DFT results

crystal	space group	case	theory	remark	result	lab value
MoRu	P4/mmm, #123	-	DFT-PBEsol	-	θ_D from elastic constants 469.7 K	-
LaLuO₃	P3m1, #156	-2.4% isotropic strain within the (0001) plane	SevenNet-0 (machine-learned potential)	-	E_strain 14.44 meV/atom; mean biaxial stress (tension positive) -6.715 GPa	-
SrGeO₂	-	two-dimensional structure	DFT-r2SCAN	-	hole eff. mass (directional harmonic avg.) 1.628 m_e	-
rhombohedral Sb	-	R3̄m symmetry prior to optimization	PBE+D3(BJ)	-	a 4.325 Å; lattice constant c 11.03 Å; crystallographic density D_x 6.792 g/cm³; ⟨d_NN⟩ 2.934 Å; min. NN distance for Sb 2.934 Å	a = 4.308 Å (A7, 298 K, hexagonal axes), density 6.68 g/cm³ (alpha (grey), rhombohedral, 298 K)
zincblende CdS	-	+3% isotropic strain within the (001) plane	DFT-PBE	-	E_strain 6.528 meV/atom; mean biaxial stress (tension positive) 1.321 GPa	-
α-quartz SiO₂	P3₂21, #154	-	PW91	-	formation energy per atom -2.7 eV atom⁻¹	formation enthalpy -910.9 kJ/mol (low quartz (α-quartz), 298 K)
GaB₃N₂Sb₂	Pmm2, #25	-	vdW-DF-cx	-	DOS near E_F (about ±0.2 eV) 0.171 states/eV per atom	-
Hf₃ZrO₈	P4̄2m, #111	+0.8% isotropic strain within the (001) plane	HSE06@PBE	-	computed lowest direct band-gap energy E_dir 6.368 eV	-
CdZnSSe	P3m1, #156	+2% isotropic strain within the (0001) plane	PET-OMat-S (machine-learned potential)	without LO-TO splitting	highest phonon wavenumber at q = 0 (without LO–TO splitting) 258 cm⁻¹	-
rocksalt TiC	Fm3̄m, #225	+2% isotropic strain within the (111) plane	DFT-PBE	-	volume 10 A^3/atom	unstrained TiC (Fm-3m): volume 10.13 Å³/atom (diffraction)
SnZrSe₄	I4̄, #82	-	GLLB-SC	-	hole eff. mass (directional harmonic avg.) 0.931 m_e	-
HfMoSe₄	P4̄m2, #115	-	DFT-PBE	doubtful	DOS near E_F (about ±0.2 eV) 0.242 states/eV per atom; electron spin polarization in an energy window around E_F 54.30 %	-